| Compound | Symmetry | Case | Theory | Remark | Result | experiment |
|---|---|---|---|---|---|---|
| KCoO$_2$ | P4/nmm | +1% (001) biaxial strain | HSE06 | not the ground state | largest local magnetic moment (spin contribution) 2.919 μ_B; strain-induced change in total energy 1.685 meV/atom; mean in-plane normal stress in the tension-positive convention 1.846 GPa | - |
| K2CoF2Br2 | C2/m | +2% biaxial strain in the (001) plane | TPSSh | - | largest local magnetic moment (spin contribution) 2.668 μ_B | - |
| LaMnSbO6 | P312 | -1% biaxial strain in the (10-10) plane | optB86b-vdW+U | - | largest local magnetic moment (spin contribution) 2.995 μ_B | - |
| CrGeF$_6$ | P-1 | lattice parameters set to CuGeF$_6$ values | HISS | - | largest local magnetic moment (spin contribution) 3.398 μ_B | - |
| NaLi$_2$MoF$_6$ | R-3 | -1.5% axial strain in the [0001] direction | HSE06 | - | largest local magnetic moment (spin contribution) 2.004 μ_B; strain-induced change in total energy 0.640 meV/atom; uniaxial stress σ (positive in tension) -1.103 GPa | - |
| MnAl$_2$S$_2$Se$_2$ | P1 | - | M08-HX | - | largest local magnetic moment (spin contribution) 4.511 μ_B | - |
| FrFeF6 | R-3m | - | LDA | - | largest local magnetic moment (spin contribution) 2.236 μ_B | - |
| NiWO4 | P2/c | -3% biaxial strain in the (100) plane | BLYP+U | not the ground state | largest local magnetic moment (spin contribution) 1.769 μ_B | NiWO4 (P2/c): ordered moment = 2.25 μB (for Ni, by neutron diffraction, on a single crystal) |
| KIrF$_6$ | R-3m | - | LDA | - | largest local magnetic moment (spin contribution) 1.152 μ_B | - |
| NaVI$_3$ | P6$_3$/mmc | - | r2SCAN | not the ground state | largest local magnetic moment (spin contribution) 2.784 μ_B | - |
| LiRuF$_6$ | P312 | - | r²SCAN+SOC | - | largest local magnetic moment (spin contribution) 2.166 μ_B; maximum absolute local orbital moment 0.031 μ_B | - |
| NiC$_2$N$_2$SeS | Cm | - | r²SCANh | - | largest local magnetic moment (spin contribution) 1.552 μ_B | - |